First-principles data

| Compound | Space group | Case | experiment | Theory | Remark | Result |
|---|---|---|---|---|---|---|
| TiTaNb2C3 | R3m | - | - | hybrid DFT (HSE06) | - | DOS within ~0.4 eV of EF 0.336 states/eV per atom |
| SrPd2Bi | R-3m | P on the Bi site, 1 of 8 replaced | - | WC | doubtful | DOS within ~0.4 eV of EF 0.467 states/eV per atom |
| MgCoNi2C | P4/mmm | - | - | BEEF-vdW | - | DOS within ~0.4 eV of EF 0.631 states/eV per atom |
| NiCu11Sn4 | Pmm2 | neutral Sn-on-Cu antisite (site 1 of 6), 32-atom cell | - | DFT-PBEsol | - | DOS within ~0.4 eV of EF 0.282 states/eV per atom |
| CaScAu4 | P4/mmm | - | - | BEEF-vdW | - | DOS within ~0.4 eV of EF 0.471 states/eV per atom |
| TaTi2C3 | P-3m1 | P substituting for C (next to 3 Ta and 3 Ti), 1 in 12 | - | DFT-PBEsol | - | DOS within ~0.4 eV of EF 0.260 states/eV per atom |
| TaMoAs2 | P-3m1 | Ti substituting for Mo, 1 in 9 | - | hybrid DFT (HSE06) | - | DOS within ~0.4 eV of EF 0.335 states/eV per atom |
| 1T'-TaTe2 | C2/m | Ti substituting for Ta (site 1 of 2), 1 in 9 | - | rev-vdW-DF2 | - | DOS within ~0.4 eV of EF 0.489 states/eV per atom |
| EuPO4 | P21/c | neutral Eu interstitial, 24-atom cell | - | DFT-PBEsol | - | DOS within ~0.4 eV of EF 1.511 states/eV per atom; spin polarization P close to the Fermi level 100 %; net spin magnetic moment per cell 33 Bohr magnetons; highest spin magnetic moment among all atomic sites 6.448 Bohr magnetons |
| Ba11Sr3 | C2/m | Ca on the Sr site (12-fold site), 1 of 6 replaced | - | r2SCAN+SOC | - | DOS within ~0.4 eV of EF 1.720 states/eV per atom |
| Mg7Sb | P-6m2 | - | - | rSCAN | doubtful | DOS within ~0.4 eV of EF 0.372 states/eV per atom |
| ordered Hf0.25Ti0.75MoC2 | P-1 | - | - | DFT (r2SCAN) | - | DOS within ~0.4 eV of EF 0.312 states/eV per atom |
| VNbCSn | P-6m2 | neutral vacant Nb site, 32-atom simulation cell | - | hybrid DFT (HSE06) | - | DOS within ~0.4 eV of EF 0.452 states/eV per atom |
| Mg2CrMn3S8 | R-3m | As on the S site (next to 1 Mg and 3 Mn), 1 of 16 replaced | - | hybrid DFT (HSE06) | - | DOS within ~0.4 eV of EF 0.221 states/eV per atom; spin polarization P close to the Fermi level 99.95 %; net spin magnetic moment per cell 29 Bohr magnetons; highest spin magnetic moment among all atomic sites 4.189 Bohr magnetons |
| ZnV2O4 | I41/amd | - | ordered moment = 0.65 μB (for V, 1.8 K, neutron powder diffraction) | r2SCAN+D3(BJ)-ATM | not the ground state | DOS within ~0.4 eV of EF 0.508 states/eV per atom; spin polarization P close to the Fermi level 99.66 %; highest spin magnetic moment among all atomic sites 1.638 Bohr magnetons |
| BiGaSnTe | R3m | P on the Sn site, 1 of 7 replaced | - | rVV10 | - | DOS within ~0.4 eV of EF 0.192 states/eV per atom |
| In2Ga2N3As | P3m1 | Sn on the As site, 1 of 4 replaced | - | HSEsol | doubtful | DOS within ~0.4 eV of EF 0.099 states/eV per atom |
| CoAu3Al6 | P3m1 | - | - | MS2 | - | DOS within ~0.4 eV of EF 0.239 states/eV per atom |
| HfV3O8 | Cm | - | - | r2SCAN+D3(BJ) | - | DOS within ~0.4 eV of EF 0.231 states/eV per atom; spin polarization P close to the Fermi level 99.89 %; highest spin magnetic moment among all atomic sites 1.105 Bohr magnetons |
| WPd2 | I4/mmm | - | - | DFT (LDA) | - | DOS within ~0.4 eV of EF 0.735 states/eV per atom |
| Yb3InC | Pm-3m | Ge on the C site, 1 of 7 replaced | - | DFT-PBEsol | - | DOS within ~0.4 eV of EF 5.506 states/eV per atom |
| HfZrRuRh | F-43m | - | - | DFT-PBEsol | - | DOS within ~0.4 eV of EF 0.756 states/eV per atom |
| Mo2CuAl3 | P63/mmc | - | - | optB88-vdW | - | DOS within ~0.4 eV of EF 0.487 states/eV per atom |
| Sc2PdGa3 | P6_3/mmc | - | - | GAM | - | DOS within ~0.4 eV of EF 0.776 states/eV per atom |